Simulation summary

At the TM level, orthorhombic Ga2CrTeO8 [Cmmm] (ε_biax = -1.2% in the (001) plane) shows a volume of 10.2 A^3/atom.

Experiment gives SrCa2WN4 (Pbca) a volume of 16.82 Å³/atom (diffraction). According to vdW-DF2, orthorhombic SrCa2WN4 [Pmn21] has a volume of 18.7 A^3/atom.